Ca2ScO3 [Immm], Al interstitial (Al_{i}) | r²SCAN | insertion voltage for a single Al atom: -1.91 V | relaxation volume Ω_rel of an interstitial aluminum atom: 42.0 Å3 | change in total magnetization of the cell upon insertion of one Al atom: 0.00 μB
Pd2BiSe(10-11) [P-6m2], another cut | r2SCAN+rVV10 | γ_surf: 0.86 J m-2
half-Heusler ScAuSn [F-43m] | r2SCANh | volume: 22.4 A^3/atom; vs measured: volume 22.04 Å³/atom (diffraction)
Sc5SbSe4 [Immm] | r²SCAN | bulk modulus B: 83 GPa
Ho2MgGe2(100) [P4/mbm] | r²SCAN (remark: on (100)) | activation barrier Ea for dissociative adsorption of CO2(g) calculated with the r2SCAN functional: 0.00 eV
Y5Ru2O12(11-2) [C2/m] | band alignment (HSE06, as a correction to r2SCAN) | ΔEc relative to InP (HSE06): 0.10 eV | HSE06 valence band offset (hole barrier) from InP: 0.80 eV | lower of the electron and hole barriers from InP (HSE06, most stable facet): 0.10 eV
Cu3MgFe2O8 [C2/m] | r2SCAN+U | largest site-resolved magnetic moment: 3.85 μB | μ_0M_s: 0.57 T | absolute DOS spin polarization at EF: 100 % | lowest energy among non-FM spin configurations, referenced to FM: -88 meV per magnetic atom
Ge3TeSe2 [P3m1] | r2SCAN+D4 | energy per unit area required to peel a layer from the bulk: 36.3 meV/Å^2 | exfoliation energy E_exf (dispersion term omitted): 19.94 meV/Å^2
Ti2VO5 [C2/c] | HSE | calculated smallest direct gap: 0.97 eV
Rb2Sn2O3 [R-3m] | HSE | calculated smallest direct gap: 1.66 eV
YIrO4 [P21/c], (100) surface | RPBE | E_ads(H) from RPBE: -1.38 eV | CH3 adsorption energy using the revised PBE functional of Hammer, Hansen and Nørskov: 0.06 eV | DFT-RPBE adsorption energy of atomic hydrogen minus that of CH3: -1.45 eV
fcc Ne [Fm-3m] | rev-vdW-DF2 | net spin moment: 0.00 μB/atom
MgZnTe2 [P-4m2], Au on Zn's site | the study of a defect (r2SCAN+rVV10, against HSE06's band edges, with one trapped carrier's self-interaction removed) | mid-gap defect formation energy in the most favourable chemical-potential limit: 0.52 eV
Mg2Pt2Ga [Immm] | r²SCAN | shear modulus: 49 GPa | Young's modulus: 130 GPa
Ca2P2Se6 [P21/c] | derived from a search for surface states (r2SCAN+rVV10) (remark: may differ on a face or cut of like energy) | bulk bandgap retention at the surface with a semilocal functional: 99 %
ordered Mn5Ge1.5Si1.5 [Amm2] | r²SCAN | enthalpy of formation: -0.27 eV atom⁻¹
YCoW2O8 [Pc] | r2SCAN+U | volume: 11.9 A^3/atom
Ta54C [P4/mmm], no spin | r²SCAN | crystallographic density Dx: 16.57 g cm⁻³ | cohesion energy: 7.91 eV atom⁻¹ | electronic DOS g(EF): 1.152 per eV per atom
Sr2PbN2 [P42/mbc] | r²SCAN | bulk modulus B: 62 GPa
Mg2SnGeP4 [I-4], Sc-for-Sn substitution (Sc_{Sn}) | the study of a defect (r2SCAN, against HSE06's band edges) | mid-gap defect formation energy in the most favourable chemical-potential limit: 1.68 eV | defect formation energy at mid-gap on the lowest-energy site under the most favorable growth conditions: 1.68 eV
HoRh [Pm-3m] | r²SCAN (remark: 4f moments left out) | net spin moment: 0.00 μB/atom
La3AgSnS7 [P63] | r2SCAN+rVV10 | enthalpy of formation: -1.78 eV atom⁻¹
NaAu31S16(11-20) [R-3m] | r²SCAN (remark: perhaps lowered by a distortion) | γ_surf: 0.53 J m-2
Ag2CdSnSeS3 [Cm] | r2SCAN+rVV10 | enthalpy of formation: -0.42 eV atom⁻¹